compound  space group  system  method  remark  result  experiment
orthorhombic H<sub>6</sub>RbTa  Pmmm  under 2.5 GPa  r²SCAN+D3(BJ)  -  density of states within about 0.2 eV of the Fermi energy 0.233 states/eV per atom  -
tetragonal NpRu<sub>2</sub>Si<sub>2</sub>  I4/mmm  -  MVS  -  density of states within about 0.2 eV of the Fermi energy 0.877 states/eV per atom; spin polarization P close to the Fermi level 50.32 %; maximum site-projected spin moment 3.335 μB  ordered moment = 1.5 μB (for Np)
trigonal Au<sub>3</sub>Ga<sub>6</sub>Pd  P3m1  under 8 GPa  MS-PBEl  -  density of states within about 0.2 eV of the Fermi energy 0.279 states/eV per atom  -
tetragonal CoLaSb  I4<sub>1</sub>md  keeping the LaCoAs lattice  r2SCAN  -  density of states within about 0.2 eV of the Fermi energy 0.930 states/eV per atom; elastic constant C<sub>11</sub> 193.5 GPa; elastic constant C<sub>12</sub> 136.8 GPa; elastic constant C<sub>13</sub> 164.1 GPa; elastic constant C<sub>33</sub> 219.5 GPa; elastic constant C<sub>44</sub> -22.50 GPa  -
hexagonal CSV<sub>2</sub>  P6<sub>3</sub>/mmc  -  PBEsol  -  density of states within about 0.2 eV of the Fermi energy 0.652 states/eV per atom; G<sub>H</sub> 123.9 GPa; Young's modulus (Voigt–Reuss–Hill average) 312.9 GPa; elastic constant C<sub>11</sub> 365.2 GPa; elastic constant C<sub>12</sub> 107.1 GPa; elastic constant C<sub>13</sub> 171.9 GPa  -
orthorhombic FeLa  Cmcm  keeping the LaPd lattice  HISS  -  density of states within about 0.2 eV of the Fermi energy 0.770 states/eV per atom; spin polarization P close to the Fermi level -7.29 %; maximum site-projected spin moment 3.253 μB  -
tetragonal Al<sub>6</sub>MoNb  P4/mmm  -4.5% uniaxial strain parallel to [001]  optB88-vdW  -  density of states within about 0.2 eV of the Fermi energy 0.499 states/eV per atom; strain energy per atom 23.25 meV per atom; uniaxial stress (tension positive) -10.99 GPa  -
monoclinic As<sub>4</sub>W  C2/c  -  PBEsol  -  density of states within about 0.2 eV of the Fermi energy 0.264 states/eV per atom; G<sub>H</sub> 60.30 GPa; Young's modulus (Voigt–Reuss–Hill average) 152.4 GPa; Poisson's ratio (Hill) 0.264; longitudinal wave velocity of the polycrystalline aggregate 4.773 km/s; v<sub>t</sub> (polycrystal) 2.704 km/s  -
CoRu2Sb  Fm-3m  -  r²SCAN+SOC  -  density of states within about 0.2 eV of the Fermi energy 0.882 states/eV per atom; maximum site-projected spin moment 1.915 μB; max. abs. orbital moment on a single atom 0.096 μB  -
orthorhombic AlIn<sub>3</sub>P<sub>4</sub>  Cmmm  -  HSE06  -  density of states within about 0.2 eV of the Fermi energy 0.357 states/eV per atom  -
Au3AgSn3  Cm  on the lattice of Ni3AgSn3  BEEF-vdW  -  density of states within about 0.2 eV of the Fermi energy 0.284 states/eV per atom  -
orthorhombic CrHfN<sub>4</sub>Ti<sub>2</sub>  Cmmm  +1% uniaxial strain parallel to [010]  r²SCAN+rVV10  -  density of states within about 0.2 eV of the Fermi energy 0.423 states/eV per atom; spin polarization P close to the Fermi level -5.46 %; maximum site-projected spin moment 2.352 μB  -
Al3O  P6322  -  MS0  -  density of states within about 0.2 eV of the Fermi energy 0.277 states/eV per atom  -
Pt4S  P-421c  at 5 GPa  rMS-RPBEl  -  density of states within about 0.2 eV of the Fermi energy 0.477 states/eV per atom  -
tetragonal NbRu<sub>3</sub>  I4/mmm  -3.6% [001] uniaxial strain, lateral dimensions fixed  r²SCAN+rVV10  -  density of states within about 0.2 eV of the Fermi energy 0.990 states/eV per atom; average Fermi velocity 4.752 10⁵ m/s; strain energy per atom 27.14 meV per atom; uniaxial stress (tension positive) -16.38 GPa  -
tetragonal AlCoIrMn  P4/nmm  +2.4% uniaxial strain parallel to [001]  LDA  -  density of states within about 0.2 eV of the Fermi energy 0.680 states/eV per atom; spin polarization P close to the Fermi level 86.32 %; maximum site-projected spin moment 2.863 μB  -
orthorhombic CoMnNi<sub>4</sub>  Pmmm  -  SCAN+rVV10  -  density of states within about 0.2 eV of the Fermi energy 0.744 states/eV per atom; spin polarization P close to the Fermi level -55.71 %; maximum site-projected spin moment 3.443 μB  -
Ni3AlGe2  P4/mmm  at 2.5 GPa  r2SCAN  -  density of states within about 0.2 eV of the Fermi energy 0.355 states/eV per atom  -
Pd2Si  P-62m  +1.5% uniaxial strain along [11-20]  LDA  -  density of states within about 0.2 eV of the Fermi energy 0.199 states/eV per atom; strain energy per atom 1.007 meV per atom; uniaxial stress (tension positive) 1.532 GPa  -
orthorhombic CuPt  Pmmn  -  PBEsol  -  density of states within about 0.2 eV of the Fermi energy 0.622 states/eV per atom; average Fermi velocity 4.460 10⁵ m/s  -
hexagonal Al<sub>4</sub>MgSr  P6/mmm  keeping the SrMgGa<sub>4</sub> lattice  HSE06  -  density of states within about 0.2 eV of the Fermi energy 0.311 states/eV per atom  -
hexagonal BaPb<sub>5</sub>  P6/mmm  keeping the BaSn<sub>5</sub> lattice  LDA  doubtful  density of states within about 0.2 eV of the Fermi energy 0.428 states/eV per atom  -
orthorhombic AlHf<sub>2</sub>N<sub>5</sub>TiW  Imm2  keeping the CrWTiHf<sub>2</sub>N<sub>5</sub> lattice  r2SCAN  -  density of states within about 0.2 eV of the Fermi energy 0.385 states/eV per atom  -
cubic CaVO3  Pm-3m  -  r2SCAN  -  density of states within about 0.2 eV of the Fermi energy 0.299 states/eV per atom; spin polarization P close to the Fermi level 77.95 %; maximum site-projected spin moment 0.841 μB  -
A15 AuV<sub>3</sub>  -  -0.75% biaxial strain parallel to (111)  MS-PBEl  -  density of states within about 0.2 eV of the Fermi energy 1.569 states/eV per atom; strain energy per atom -0.131 meV per atom; average of the two in-plane principal stresses (tension taken as positive) -0.873 GPa  -
Ni2PtAl3  P3m1  +1% biaxial strain in the (10-10) plane  LDA  -  density of states within about 0.2 eV of the Fermi energy 0.507 states/eV per atom  -
hexagonal Ge<sub>3</sub>La  P6<sub>3</sub>/mmc  -  OFR2  doubtful  density of states within about 0.2 eV of the Fermi energy 0.344 states/eV per atom  -
Hf2OF5  Immm  -  HSE06  -  density of states within about 0.2 eV of the Fermi energy 0.255 states/eV per atom  -
tetragonal Mo<sub>3</sub>W<sub>4</sub>  I4/mmm  +1% uniaxial strain parallel to [110]  r2SCAN  doubtful  density of states within about 0.2 eV of the Fermi energy 0.442 states/eV per atom  -
orthorhombic AuBa  Pnma  +1.5% uniaxial strain parallel to [010]  PBEsol  -  density of states within about 0.2 eV of the Fermi energy 0.620 states/eV per atom; strain energy per atom 0.499 meV per atom; uniaxial stress (tension positive) 0.357 GPa  -
orthorhombic C<sub>4</sub>OZr<sub>5</sub>  Immm  -  HSE06  -  density of states within about 0.2 eV of the Fermi energy 0.162 states/eV per atom  -
Mo2IrCo5  Amm2  +1.5% shear strain between [010] and [100]  SCAN  -  density of states within about 0.2 eV of the Fermi energy 0.546 states/eV per atom; spin polarization P close to the Fermi level 18.68 %; maximum site-projected spin moment 1.170 μB  -